Simulation summary

crystal  symmetry  system  experiment  theory  remark  result
Y$_{3}$Si$_{2}$  P4/mbm  -  -  r²SCAN  -  calculated band gap 0.0 eV
Co$_{4}$Pt  I4/m  (121) surface  -  r²SCAN  on (121), with the saddle 0.33 eV below the gas  r²SCAN barrier height E$_{b}$ for dissociative chemisorption of gaseous H$_{2}$S 0.00 eV
TaAl2  I41/amd  -  -  r²SCAN  -  area-weighted mean surface energy from the Wulff construction 1.422 J/m^2; Wulff area fraction of the main facet family 93 %; flatness of the Wulff construction 1; crystal elongation from the Wulff construction 1; particle sphericity from the Wulff construction 0.87; E$_{f}$ of a 5 nm nanoparticle -0.074 eV per atom
CaMg$_{3}$(CO$_{3}$)$_{4}$  R32  (10-11) surface  -  r²SCAN  -  surface energy σ 0.6 J/m^2
YPd7Au4  P4/mmm  -  -  r²SCAN  -  magnetic moment 0.0 μB/atom
CuGeAsTe  R3m  (0001) surface  -  RPBE  on the As side of (0001), next to As and Ge  RPBE activation energy for N$_{2}$ dissociation from the gas phase 4.05 eV; RPBE energy of N$_{2}$ fragments coadsorbed on neighboring sites 3.34 eV; transition-state energy E$_{TS}$ for dissociative adsorption of N$_{2}$ with the RPBE functional 4.05 eV
anduoite (ruthenium diarsenide)  -  (101) surface  -  r²SCAN  -  surface energy σ 1.4 J/m^2
AgCu2SbSe4  I-42m  -  -  r2SCAN+rVV10  -  bulk modulus K 61 GPa
CaCdO2  Pnma  -  -  r²SCAN  -  enthalpy of formation -2.2 eV per atom
Y$_{6}$GaTe$_{3}$Se$_{2}$  C2/m  temperature: 300  -  r2SCAN+rVV10  without scattering by electrons; metallic, and in good metals electrons carry most of the heat; the lattice part leaves out scattering by electrons, so may be too high  maximum directional lattice thermal conductivity at 300 K from the Boltzmann transport equation with r2SCAN 13.15 W/mK; isotopically pure average lattice thermal conductivity at 300 K (r2SCAN, BTE) 11.68 W/mK; lattice thermal conductivity along the a axis at 300 K from the Boltzmann transport equation with r2SCAN 11.61 W/mK; BTE-calculated b-direction phonon thermal conductivity κ$_{ph}$ at 300 K in r2SCAN 9.96 W/mK; c-axis lattice thermal conductivity at 300 K from the Boltzmann transport equation with r2SCAN 13.11 W/mK
Cu15CdGa4  P4/mmm  -  -  GGA-PBEsol  -  enthalpy of formation -0.1 eV per atom
CdZn$_{2}$Te$_{2}$S  Cmc2$_{1}$  -  -  HSE  -  calculated band gap 2.2 eV
CaYb$_{2}$O$_{4}$  Pnma  -  volume 13.38 Å³/atom (diffraction)  r²SCAN  -  atomic volume 13 Å3/atom
SrPd4Si4  I4/m  -  -  r²SCAN  −0.55 eV on another face  DFT-r2SCAN CO adsorption energy -1.17 eV
Sc2Rh5Te  Pbam  -  -  r²SCAN  -  atomic volume 16 Å3/atom
Ag$_{2}$CuSbTe$_{4}$  I-42m  -  -  r2SCAN+rVV10  -  ρ$_{calc}$ 6.16 g cm⁻³; energy relative to competing phases 78 meV/atom; atomisation energy per atom 2.92 eV per atom; DOS at the Fermi level 0.32 per eV per atom
anatase-type zirconium dioxide  -  -  ZrO2 (P21/c): volume 11.70 Å³/atom (diffraction)  r²SCAN  -  atomic volume 14 Å3/atom
MgZnO$_{2}$  Pna2$_{1}$  -  -  derived from HSE06, and from the study of self-trapping (r2SCAN, with the carrier's self-interaction removed), with any spin-orbit correction  -  calculated separation of the self-trapped hole level from the CBM (any SOC correction included in the gap) 3.08 eV
KErTe2  R-3m  -  -  HSE  4f levels left out  calculated band gap 1.9 eV
HfZr$_{3}$N$_{2}$  P-3m1  -  -  r²SCAN  -  ρ$_{calc}$ 8.24 g cm⁻³; energy relative to competing phases 30 meV/atom; atomisation energy per atom 6.86 eV per atom; DOS at the Fermi level 0.68 per eV per atom
barium zincate  P3$_{1}$21  neutral O-site vacancy  -  HSE  -  net magnetic moment of the vacancy supercell relative to the pristine supercell 0.00 μ_B
orthorhombic iridium monosilicide  -  dilute Rh impurity  -  r²SCAN  -  E$_{sol}$(Rh) -1.16 eV; enthalpy of solution of Rh at saturation -0.01 eV; relaxation volume of the Rh solute -0.6 Å³; binding energy between a vacancy and a solute Rh atom -0.10 eV
NaLi2MnO4  Pmn21  -  -  r2SCAN+U  -  bulk modulus K 60 GPa
NaY$_{27}$B$_{53}$  P-6m2  no spin  -  r²SCAN  -  ρ$_{calc}$ 4.98 g cm⁻³; atomisation energy per atom 6.00 eV per atom; DOS at the Fermi level 0.297 per eV per atom